DFT results

GaAl2P2N in Imm2, #44
functional: PET-OMat-S (machine-learned potential)
bulk elastic modulus: 100 GPa

PtCuAl2 in P4mm, #99
functional: EAM (force field)
remark: doubtful: it relaxed to a cell whose proportions differ from the given one's by over 8%
bulk elastic modulus: 119 GPa

In2PAs in P-4m2, #115
functional: DFT-PBE
bulk elastic modulus: 54 GPa

YInN2 in R-3m, #166
functional: SevenNet-l3i5 (machine-learned potential)
bulk elastic modulus: 169 GPa

ZrNb2CrN4 in Cm, #8
functional: MACE-MPA-0 (machine-learned potential)
bulk elastic modulus: 262 GPa

SrB6 in Pm-3m, #221
functional: DFT-r2SCAN
bulk elastic modulus: 153 GPa

hexagonal Y2O3 in P-3m1, #164
functional: MACE-MPA-0 (machine-learned potential)
bulk elastic modulus: 143 GPa
observed: Y2O3 (Ia-3): bulk modulus 146 GPa (powder, equation of state)

SnSi3Se8 in P-4, #81
functional: PET-MAD-S 1.6 (machine-learned potential)
bulk elastic modulus: 23 GPa

Cd7S5Se2 in R3m, #160
functional: PET-MAD-S 1.6+D3(BJ) (machine-learned potential)
bulk elastic modulus: 59 GPa

ThRu2Ga2 in I4/mmm, #139
functional: DFT-PBEsol
bulk elastic modulus: 152 GPa

Al5PAs4 in Cm, #8
functional: PET-OMat-S+D3(BJ) (machine-learned potential)
bulk elastic modulus: 75 GPa

NbSiC2 in P63mc
functional: PET-OMat-S (machine-learned potential)
bulk elastic modulus: 186 GPa

La3InC in Pm-3m, #221
functional: DFT-PBEsol
bulk elastic modulus: 63 GPa

LiCu3In2 in P-3m1, #164
functional: PET-MAD-S 1.6 (machine-learned potential)
bulk elastic modulus: 64 GPa

wurtzite InAs in P63mc
functional: PBE+D3(BJ)
bulk elastic modulus: 54 GPa
observed: InAs (zincblende, F-43m): bulk modulus 57.9 GPa

TiPtS2Se2 in P2/m, #10, in the SnPtS2Se2 lattice
functional: rev-vdW-DF2
bulk elastic modulus: 22 GPa

ScInS2Te in Imm2, #44
functional: DFT-PBE
bulk elastic modulus: 12 GPa

Al3As2Sb in I-4m2, #119
functional: SevenNet-l3i5 (machine-learned potential)
bulk elastic modulus: 60 GPa

SnGe2Si3N8 in Pm, #6
functional: PET-OMat-S (machine-learned potential)
bulk elastic modulus: 152 GPa

Au
functional: DFT-r2SCAN
bulk elastic modulus: 155 GPa
observed: bulk modulus 165 GPa (typical value)

MgZnSSe in P3m1, #156
functional: DFT-PBEsol
bulk elastic modulus: 61 GPa

Re3Ir5 in Pmm2
functional: MACE-MPA-0 (machine-learned potential)
bulk elastic modulus: 394 GPa

ScCuZn in Cmcm, #63
functional: PET-OMat-S (machine-learned potential)
bulk elastic modulus: 89 GPa

FeNbS4 in P-6m2, #187
functional: rVV10
bulk elastic modulus: 51 GPa

SmLaRh2Cu2 in Imm2, #44
functional: PET-OMat-S (machine-learned potential)
bulk elastic modulus: 104 GPa

RhNi2 in P-3m1
functional: PET-OMat-S (machine-learned potential)
bulk elastic modulus: 211 GPa

Mg4SnGe in P4/mmm
functional: DFT-PBE
bulk elastic modulus: 46 GPa

B3AlP2As2 in Cm, #8
functional: DFT-PBEsol
bulk elastic modulus: 119 GPa

W3Mn in R-3m, #166
functional: PET-OMat-S (machine-learned potential)
bulk elastic modulus: 259 GPa

Mn2CoNi in Pmmm, #47
functional: MEAM (force field)
bulk elastic modulus: 173 GPa

Mg3Zn3S5Se in P3m1, #156
functional: PET-OMat-S (machine-learned potential)
bulk elastic modulus: 58 GPa

BaTaO3 in Pm-3m, #221
functional: DFT-PBEsol
bulk elastic modulus: 194 GPa